Compound & Symmetry & System & Theory & Mean atomic volume [Å³/atom] & experiment \\
\hline
Hg₂ZnTe₃ & Imm2, No. 44 & - & mBEEF & 32.7 & - \\
Zn4SSe3 & P-43m & at 6 GPa & r²SCAN & 20.3 & - \\
BaCaHgSb₂ & Cmc2₁, No. 36 & - & r²SCAN & 33.3 & - \\
PbZrO3 & P21/m & at 8 GPa & PET-OMat-S (machine-learned potential) & 13.3 & PbZrO3 (Pbam) at ambient pressure: volume 14.27 Å³/atom (100 K, diffraction) \\
IrB & Pnma & - & HSE06 & 11.2 & - \\
YNaSTe & R3m, No. 160 & - & optB86b-vdW & 27.3 & - \\
ordered Si₀.₅Ge₀.₁₂₅Sn₀.₃₇₅ & P2, No. 3 & uniaxially strained by -1.2% along [001] & SOGGA & 24.9 & - \\
Ca₂MgBiAs & Cmc2₁, No. 36 & - & PET-OMat-S (machine-learned potential) & 28.3 & - \\
SnGe5Pb2 & R3m & - & optB88-vdW & 29.9 & - \\
Ca₂Cu₂In & Immm, No. 71 & - & PBEsol & 21.6 & - \\
RbBiS₂ & R3m, No. 160 & - & PET-OMat-S+D3(BJ) (machine-learned potential) & 28.3 & - \\
Si2GeSn & P3m1 & - & GFN1-xTB (tight binding) & 24.5 & - \\
Ag₂ZrCl₆ & R-3, No. 148 & - & r²SCAN & 25.4 & - \\
Cd3HgTl4Cl4 & I-42m & -1.2% biaxial strain in the (001) plane & PBEsol & 27.5 & - \\
LaYSeS & Cm, No. 8 & - & r²SCAN & 24.7 & - \\
TiInSb & P4/nmm, No. 129 & - & PBEsol & 21.1 & - \\